DFT results

Calculations on cubic MoIrSi (space group F-43m, cubic) with PET-OMat-S (machine-learned potential) yield a bulk modulus of 224 GPa.
With DFT-r2SCAN, we obtain for cubic MnFePt6 (space group Fm-3m, cubic) a bulk modulus of 236 GPa.
Calculations on Co2PtPdNi4 (space group Pmmm) with EAM (force field) yield a bulk modulus of 187 GPa.
Calculations on orthorhombic Ca3GeSe4 (space group Pmmm, orthorhombic) with DFT-PBEsol yield a bulk modulus of 54 GPa.
With MACE-MPA-0+D3(BJ) (machine-learned potential), we obtain for monoclinic LuInSi2O7 (space group C2, monoclinic) a bulk modulus of 150 GPa.
With DFT (LDA), we obtain for InAlS3 (space group R32) a bulk modulus of 96 GPa.
With SevenNet-0 (machine-learned potential), we obtain for B2 LaCd a bulk modulus of 44 GPa.
Measurements on InP (F-43m) find a bulk modulus of 73 GPa. Calculations on hexagonal InP (indium phosphide) (space group P-6m2, hexagonal) with GFN1-xTB (tight binding) yield a bulk modulus of 87 GPa.
With Stillinger-Weber (force field), we obtain for Cd5Hg3S7Se (space group R3m) a bulk modulus of 62 GPa.
With DFT (LDA), we obtain for HgMgSeTe (space group P4/mmm) a bulk modulus of 64 GPa.
Calculations on Mg2TaSb3O12 (space group Cmm2) with DFT-r2SCAN yield a bulk modulus of 188 GPa.
With PET-MAD-S 1.6 (machine-learned potential), we obtain for trigonal GaAlP2 (space group P3m1, trigonal) a bulk modulus of 81 GPa.
With PET-OMat-S (machine-learned potential), we obtain for ScNi3 (space group Pm-3m) (on the lattice of ScPt3) a bulk modulus of 34 GPa.
Calculations on cubic MnCrAl2 (space group Fm-3m, cubic) with DFT (LDA) yield a bulk modulus of 167 GPa.
With PET-OMAD-S (machine-learned potential), we obtain for NaLiSiH6 (space group F-43m) a bulk modulus of 31 GPa.
Calculations on hexagonal Zr6BSnSi (space group P-6, hexagonal) with PET-OMat-S (machine-learned potential) yield a bulk modulus of 117 GPa.
With DFT-PBEsol, we obtain for tetragonal GaAlN2 (space group P4/mmm, tetragonal) (lattice fixed to that of ScAlN2) a bulk modulus of 147 GPa.
Calculations on tetragonal Tl2Te5 (space group I4/m, tetragonal) with r²SCAN+rVV10 yield a bulk modulus of 21 GPa.
With MACE-MPA-0 (machine-learned potential), we obtain for tetragonal Fe3CoMnNi (space group P4mm, tetragonal) a bulk modulus of 144 GPa.
With MACE-MPA-0 (machine-learned potential), we obtain for tetragonal Nb2S5 (space group I4/mmm, tetragonal) a bulk modulus of 49 GPa.
Experiment gives ZrS2 (P-3m1) a bulk modulus of 32.7 GPa (powder, synchrotron XRD without pressure medium). With DFT (LDA), we obtain for trigonal ZrS2 (zirconium disulfide) (space group P-3m1, trigonal) a bulk modulus of 45 GPa.
In experiments on NiO (R-3m), the bulk modulus is 173.3 GPa (trigonal, single crystal, 296 K, adiabatic, Hill average, ultrasonic pulse). With DFT-PBEsol, we obtain for rhombohedral NiO (nickel oxide) (space group R-3m, rhombohedral) a bulk modulus of 224 GPa.
With DFT-r2SCAN, we obtain for B2 RuHf a bulk modulus of 213 GPa.
With DFT-PBE, we obtain for tetragonal Y2InPb5 (space group I4/mmm, tetragonal) a bulk modulus of 49 GPa.
Calculations on tetragonal TaW2 (space group I4/mmm, tetragonal) with PET-OMAD-S (machine-learned potential) yield a bulk modulus of 251 GPa.
With PET-OMat-S (machine-learned potential), we obtain for cubic copper(I) selenide (space group Fm-3m, cubic) a bulk modulus of 82 GPa.
Calculations on monoclinic PtCuAl2 (space group Cm, monoclinic) with SevenNet-0 (machine-learned potential) yield a bulk modulus of 136 GPa.
With PET-OMat-S (machine-learned potential), we obtain for orthorhombic NbOTe (space group Cmmm, orthorhombic) a bulk modulus of 117 GPa.
Calculations on tetragonal Pb4Al2TaNbO12 (space group I4/mmm, tetragonal) with r²SCAN+rVV10 yield a bulk modulus of 197 GPa.
Calculations on tetragonal TaTe4 (tantalum tetratelluride) (space group P4/mcc, tetragonal) with DFT-PBE yield a bulk modulus of 33 GPa.
With PBE+D3(BJ), we obtain for orthorhombic Li3AgAuH5 (space group Imm2, orthorhombic) a bulk modulus of 42 GPa.
Calculations on tetragonal Sr2TiPbO6 (space group P4/mmm, tetragonal) with SevenNet-l3i5 (machine-learned potential) yield a bulk modulus of 134 GPa.